| Formula | Space group | System | Theory | Remark | Result | lab value |
|---|---|---|---|---|---|---|
| rhombohedral Sr₂AgP | R3̄m, #166 | - | TPSSh | - | computed bandgap energy 1.07 eV | - |
| cubic ScCu₄Al | F4̄3m, #216 | - | HSE06 | - | Voigt-Reuss-Hill Poisson ratio ν_VRH 0.274; polycrystalline P-wave velocity 5.597 km s⁻¹; S-wave velocity of the polycrystalline material 3.121 km s⁻¹; elastic Debye temperature θD 428.8 K | - |
| rhombohedral Pb₄GeSe₃Te₂ | R3m, #160 | - | PBEsol | without LO-TO splitting | top zone-centre optical mode 151 cm^-1 | - |
| triclinic InGaTeS₅ | P1, #1 | - | r2SCAN | - | formation energy per atom -0.44 eV atom⁻¹ | - |
| Ta2NbRu | Fm-3m | - | PBEsol | - | room-temperature resistivity 9.2 μΩ·cm | - |
| α-V2O5 | Pmmn | +4.5% uniaxial strain along [010], other dimensions held | PBE0 | doubtful: it relaxed to a cell whose proportions differ from the given one's by over 8%; without LO-TO splitting | top zone-centre optical mode 1134 cm^-1 | unstrained V2O5 (layered V2O5 (PDF 41-1426), Pmmn): highest zone-centre phonon 996 cm⁻¹ (powder, operando Raman spectroscopy) |
| rhombohedral boron monosulfide | R3m, #160 | - | RPA@r2SCAN | - | formation energy per atom -0.60 eV atom⁻¹ | - |
| zinc-blende boron phosphide | F4̄3m, #216 | -2% uniaxial strain along [110] | WC | - | computed bandgap energy 0.91 eV | unstrained BP (adamantine, F-43m): band gap 2.0 eV (300 K) |
| B19 TiPd | Pmma | +2.4% biaxial strain in the (100) plane, other dimensions held | HSE06 | - | computed bandgap energy 0.00 eV | - |
| rhombohedral Sn₃NO₄F₃ | R3, #146 | - | LDA | doubtful | harmonic mean of the directional hole effective masses 3.890 m_e | - |
| rhombohedral magnesium cyanamide | R3̄m, #166 | - | mBJ | - | computed bandgap energy 5.05 eV | - |
| monoclinic In₂Ga₂PSb₃ | Cm, #8 | at 3 GPa | r2SCAN+D3(BJ)+SOC | - | computed smallest direct gap 0.551 eV | - |
| tetragonal beryllia | I4/m, #87 | +1.5% biaxial strain in the (001) plane | r2SCAN50 | - | computed smallest direct gap 11.43 eV | unstrained BeO (P63mc): band gap 10.59 eV (ground-state structure, not zinc-blende; at Γ) |
| AlRuGa | Cmcm | - | r2SCAN | doubtful: the average over energy may be far from the value at the Fermi level itself, and can even change the other way | density of states within about 0.2 eV of the Fermi energy 0.161 states/eV per atom | - |
| rhombohedral B₂NAs | R3m, #160 | - | r2SCAN | - | volume per atom 9.7 Å3/atom | - |
| β-cristobalite silicon dioxide | I4̄2d, #122 | +4.5% biaxial strain in the (110) plane | r2SCAN+D3(BJ) | - | volume per atom 15.7 Å3/atom | unstrained SiO2 (P3121): volume 12.58 Å³/atom (diffraction) |